orthorhombic TaWMo2P4 (Pmm2), (001) in-plane biaxial strain of -0.8% by MS2 → density of states within about 0.2 eV of the Fermi level 0.368 states/eV per atom
orthorhombic CsAuSe (Cmcm), ε_[100] = +1.2%, uniaxial by GGA-PBE → lattice constant a 7.445 Å, lattice constant b 8.766 Å, lattice constant c 7.342 Å, density 5.668 g/cm³, mean distance to the nearest neighbour 2.860 Å, shortest distance from Se to its first shell of neighbours 2.452 Å; vs lab value: CsAuSe (Cmcm): a = 7.165, b = 8.625, c = 6.862 Å (diffraction, on the paper's own axes)
rhombohedral Nb5C2N3 (R-3m), (0001)-plane biaxial strain: +2.4%, cell clamped out of plane by GGA-PBEsol → mean distance to the nearest neighbour 2.221 Å, shortest distance from C to its first shell of neighbours 2.206 Å, longest distance from C to its first shell of neighbours 2.207 Å
orthorhombic CoCu3 (Pmmm), (001) in-plane biaxial strain of +3% by GGA-PBEsol → net moment 0.38 μB/atom
L1₁-ordered PtCu, (0001)-plane biaxial strain: +1%, cell clamped out of plane by LDA (remark: doubtful) → density of states within about 0.2 eV of the Fermi level 0.424 states/eV per atom
rhombohedral Cd2SnSiO6 (R3), (10-10) in-plane biaxial strain of -1.2% by GGA-PBEsol → volume 11.5 Å³/atom
trigonal NiPtAsI (P3m1), constrained to the PdPtAsI lattice by GGA-PBEsol → density of states within about 0.2 eV of the Fermi level 0.628 states/eV per atom, mean Fermi velocity 3.295 10⁵ m/s
α-cristobalite SiO2 by r²SCAN → elastic constant C44 75.30 GPa; vs lab value: C44 = 67.2 GPa (Brillouin scattering)
tetragonal WO3 (P4/nmm), (100)-plane biaxial strain: -1.5%, cell clamped out of plane by MACE-MPA-0 (machine-learned potential) → energy relative to the unstrained cell 7.918 meV/atom, mean in-plane stress, positive in tension -6.164 GPa
cubic PrN (Fm-3m), (001) in-plane biaxial strain of +1% by GGA-PBEsol → density of states within about 0.2 eV of the Fermi level 3.443 states/eV per atom, mean Fermi velocity 0.601 10⁵ m/s, spin polarisation near the Fermi level 93.72 %, largest spin moment on one atom 1.695 μB, energy relative to the unstrained cell 2.440 meV/atom, mean in-plane stress, positive in tension 2.732 GPa
hexagonal MoPF (P-6m2) by r²SCAN → theoretical band gap 0.00 eV
monoclinic ZnCr2O2Se2 (Cm), ↑↓↑↓ spin stacking of (010) planes by PBEsol+U (remark: doubtful: it includes the strain energy of another functional's geometry) → energy relative to the ferromagnetic start 68.75 meV per Cr atom
tetragonal BaCaTi2O6 (P4mm), (001) in-plane biaxial strain of -1.5% by GW (G0W0@PBE) → theoretical band gap 3.39 eV
tetragonal SiS2 (I-42d), -0.8% biaxial strain in the (001) plane by HSE06@PBE → theoretical smallest direct gap 4.379 eV
monoclinic ScAlO3 (Cm), ε_[100] = -1.6%, uniaxial by LAK (remark: doubtful) → hole mass (harmonic mean over directions) 1.616 m_e
trigonal NbSbI (P3m1) by GGA-PBE → density of states within about 0.2 eV of the Fermi level 0.874 states/eV per atom, mean Fermi velocity 3.399 10⁵ m/s